DFT results

[HSE] rhombohedral Sc4Ag2AuAl (R-3m, #166) (remark: without LO-TO splitting): top zone-centre optical mode = 278 cm^-1
[GGA-PBEsol] monoclinic Fe4Pt3Pd (C2/m, #12): net spin moment = 1.61 Bohr magnetons per atom
[GGA-PBEsol] cubic TiMo3 (Fm-3m, #225), +1% biaxial strain in the (111) plane: V/N = 15.4 Å³/atom
[r2SCAN+SOC] tetragonal Sc5Ta4S (I4/mmm, #139): calculated E_g = 0.00 eV
[r²SCAN] monoclinic Ti5Ir (C2/m, #12): bulk modulus K = 142 GPa
[HSE] monoclinic Sr2ZrNbO6 (C2/m, #12) (remark: doubtful: a missing or small moment may come from starting with too little spin, or none): density of states within about 0.2 eV of the Fermi energy = 0.210 states/eV per atom
[HSE] tetragonal CsK2AsO4 (I-42m, #121): formation energy per atom = -1.75 eV atom⁻¹
[HSE06+BSE] anticotunnite lithium oxide, -3% biaxial strain in the (100) plane: binding energy of the first direct exciton = 1.139 eV, energy of the first bright exciton = 7.006 eV, index of refraction n at a wavelength of 589 nm accounting for electron-hole attraction = 1.853 [lab value: unstrained Li2O (Fm-3m): refractive index = 1.644 (at 589.3 nm, 293 K)]
[GGA-PBEsol] monoclinic Ag3P11 (Cm, #8), -3% biaxial strain in the (001) plane: V/N = 19.2 Å³/atom [lab value: unstrained Ag3P11 (Cm): volume = 20.31 Å³/atom (diffraction)]
[r2SCAN+rVV10] trigonal Sr3PbSn2O9 (P-3m1, #164): calculated smallest direct gap = 1.217 eV
[MACE-MPA-0 (machine-learned potential)] orthorhombic Zr2NiRu (Pmc21, #26): formation energy per atom = -0.45 eV atom⁻¹
[GGA-PBEsol] Cd3MnS3Se (Amm2): photon energy at which the absorption coefficient reaches 10 μm⁻¹ = 2.433 eV, 589 nm reflectivity = 23.60 %, refractive index at a wavelength of 589 nm = 2.857, extinction coefficient at 589 nm = 0.285, refractive index at a wavelength of 193 nm = 2.225, extinction coefficient at 193 nm = 1.718
[r2SCAN-L] rhombohedral RuPdGe2Si2 (R-3m, #166): density of states within about 0.2 eV of the Fermi energy = 0.423 states/eV per atom
[MACE-MPA-0 (machine-learned potential)] Cs2NaIrO6 (Fm-3m): lowest q = 0 optical phonon frequency ν_opt (minus sign if imaginary) = 76.32 cm^-1
[GGA-PBEsol] hexagonal VNi3 (P63/mmc, #194), on the lattice of NbNi3: density of states within about 0.2 eV of the Fermi energy = 0.909 states/eV per atom
[SevenNet-0 (machine-learned potential)] orthorhombic Sc3AsSeS (Imm2, #44): G_Hill = 32.35 GPa, VRH Young's modulus = 85.57 GPa, Poisson's ratio (Voigt–Reuss–Hill average) = 0.323, longitudinal acoustic velocity (polycrystalline average) = 5.247 km s⁻¹, transverse sound velocity v_t of the polycrystalline aggregate = 2.685 km s⁻¹, θ_D from the mean sound velocity = 331.1 K
[PET-MAD-S 1.6 (machine-learned potential)] cubic VCo3 (Pm-3m, #221), +1% biaxial strain in the (111) plane: elastic strain energy = 3.469 meV atom⁻¹, avg. in-plane stress (+ = tension) = 5.188 GPa
[PBE0] rhombohedral LiNaPb2Cl6 (R3, #146), R3 order with 12% unlike pairs: calculated E_g = 5.07 eV
[HSE] tetragonal zinc telluride (P42/mnm, #136), +3% shear strain between [110] and [001]: mean distance to the closest neighbouring atom = 2.634 angstrom, shortest Te–neighbor distance in the first coordination shell = 2.629 angstrom, maximum distance from Te to its first-shell neighbors = 2.694 angstrom
[PBEsol+U+SOC] monoclinic americium(II) iodide (P21/c, #14): net spin moment = 2.25 Bohr magnetons per atom
[rVV10] trigonal Mn2Rh3Ge (P-3m1, #164): orbital moment of the most magnetic element = 0.027 μB, Poisson's ratio (Voigt–Reuss–Hill average) = 0.304, longitudinal acoustic velocity (polycrystalline average) = 5.567 km s⁻¹, transverse sound velocity v_t of the polycrystalline aggregate = 2.951 km s⁻¹, θ_D from the mean sound velocity = 404.7 K
[HSE] orthorhombic YCoGe2 (Cmcm, #63): θ_D from the mean sound velocity = 345.7 K
[r²SCAN] trigonal WVSi4C6 (P3m1, #156): ρ_calc = 5.289 g cm⁻³, mean distance to the closest neighbouring atom = 1.902 angstrom, unit-cell parameter a = 3.092 angstrom, c = 15.89 angstrom, average of the 4 shortest interatomic distances from the V site = 1.960 angstrom
[r²SCAN] orthorhombic Mo5Ge (Cmmm, #65): V/N = 15.4 Å³/atom
[mBJ] tetragonal BaSrCl4 (P4/mmm, #123), +1.6% biaxial strain in the (110) plane: directionally averaged hole effective mass (harmonic mean) = 1.450 mₑ
[HSE] Hf3Zr2MnGaSb2 (Amm2), spins alternating (100) planes: calculated E_g = 0.00 eV
[N12] orthorhombic Co6Ni2AgAl6 (Fmmm, #69): net spin moment = 0.43 Bohr magnetons per atom
[GGA-PBEsol] monoclinic MnFe7B8 (Cm, #8): formation energy per atom = -0.47 eV atom⁻¹
[vdW-DF2] triclinic Ba2Sr2SnS5 (P1, #1), P1 order with 56% unlike pairs (remark: doubtful: it includes the strain energy of another functional's geometry): formation energy per atom = -2.02 eV atom⁻¹
[M06-HF] rhombohedral Sn4CdSe2Te3 (R3m, #160): calculated smallest direct gap = 4.480 eV
[GGA-PBEsol] orthorhombic Co5Ge3 (Cmmm, #65), +1.2% biaxial strain in the (010) plane: net spin moment = 0.10 Bohr magnetons per atom
[SevenNet-l3i5 (machine-learned potential)] rhombohedral In3Ga4P4As3 (R3m, #160): G_Hill = 32.38 GPa, VRH Young's modulus = 81.85 GPa, elastic stiffness constant C11 = 103.8 GPa, elastic stiffness constant C12 = 35.75 GPa, elastic stiffness constant C13 = 32.26 GPa, elastic stiffness constant C33 = 112.5 GPa